First-principles data

Within PBEsol, LiScC (F-43m, cubic) (uniaxial strain ∥ [111]: +2%) (remark: doubtful) is found to have a ⟨ε∞⟩ of 11.51 and an orientationally averaged refractive index in the long-wavelength limit of 3.393.

Ga2TeS2 (I4_1md, tetragonal) was studied in r2SCAN, where its ⟨ε∞⟩ equals 5.832, its orientationally averaged refractive index in the long-wavelength limit equals 2.415 and its linear birefringence (e-ray index minus o-ray index) equals -0.082.

Within PBEsol, YAgPb2S4 (P2/m, monoclinic) (remark: doubtful) is found to have a ⟨ε∞⟩ of 11.60 and an orientationally averaged refractive index in the long-wavelength limit of 3.405.

Within PBEsol, K2CdCl4 (C2/m, monoclinic) is found to have a ⟨ε∞⟩ of 2.956 and an orientationally averaged refractive index in the long-wavelength limit of 1.719.

Within PBEsol, Ca2AgInTe4 (I-42m, tetragonal) (remark: doubtful) is found to have a ⟨ε∞⟩ of 6.869 and an orientationally averaged refractive index in the long-wavelength limit of 2.621.

Within PBEsol, Mg2GeO4 (P-3m1, trigonal) is found to have a ⟨ε∞⟩ of 3.212, an orientationally averaged refractive index in the long-wavelength limit of 1.792 and a linear birefringence (e-ray index minus o-ray index) of 0.070. In the lab, Mg2GeO4 (Fd-3m) shows a refractive index of 1.769 (powder, at 589 nm, grain immersion in white light).

Within r2SCAN+D4, BiSb3O8 (C2) (+3% biaxial strain in the (001) plane) is found to have a ⟨ε∞⟩ of 4.926 and an orientationally averaged refractive index in the long-wavelength limit of 2.220.

Fr2Ag2TiTe4 (C222) was studied in PBEsol (remark: doubtful), where its ⟨ε∞⟩ equals 7.010 and its orientationally averaged refractive index in the long-wavelength limit equals 2.648.

Within r2SCAN+D3(BJ), NaCd2GaS4 (I-42m) is found to have a ⟨ε∞⟩ of 4.839, an orientationally averaged refractive index in the long-wavelength limit of 2.200 and a linear birefringence (e-ray index minus o-ray index) of -0.021.

CsKPdH2 (I4mm) was studied in PBEsol (remark: doubtful), where its ⟨ε∞⟩ equals 5.341 and its orientationally averaged refractive index in the long-wavelength limit equals 2.311.

PbMgCd2Zn2Se6 (Cm) was studied in PBEsol, where its ⟨ε∞⟩ equals 7.907 and its orientationally averaged refractive index in the long-wavelength limit equals 2.812.

Within r2SCAN, KTlCu4Nb2S8 (Pm, monoclinic) (biaxially strained by +2% in the (100) plane, cell otherwise fixed) is found to have a ⟨ε∞⟩ of 5.395 and an orientationally averaged refractive index in the long-wavelength limit of 2.323.

MgZn5Te6 (P3m1, trigonal) was studied in PBEsol (remark: doubtful), where its ⟨ε∞⟩ equals 8.227 and its orientationally averaged refractive index in the long-wavelength limit equals 2.868.

Within LDA, Ba2GaNbO6 (Fm-3m, cubic) ((111) biaxial strain, ε = +3%) is found to have a ⟨ε∞⟩ of 5.240, an orientationally averaged refractive index in the long-wavelength limit of 2.289 and a linear birefringence (e-ray index minus o-ray index) of -0.025.

Within r2SCAN+D3(BJ)-ATM, rutile GeO2 (P4_2/mnm, tetragonal) is found to have a ⟨ε∞⟩ of 4.001, an orientationally averaged refractive index in the long-wavelength limit of 2.000 and a linear birefringence (e-ray index minus o-ray index) of 0.081. In the lab, it shows an electronic permittivity of 4.4 (along c) and a refractive index of 2.016 (crystalline, 6-coordinated Ge, at 589 nm, mean over crystal directions if anisotropic). In the lab, GeO2 (hexagonal, P3121) shows a size of the birefringence of 0.04.

CaMgTl2BrCl5 (P1, triclinic) was studied in r2SCAN (remark: doubtful: the cells may differ in a second way, such as a distortion that only some of them made, so their differences needn't come from the stated change), where its ⟨ε∞⟩ equals 3.451.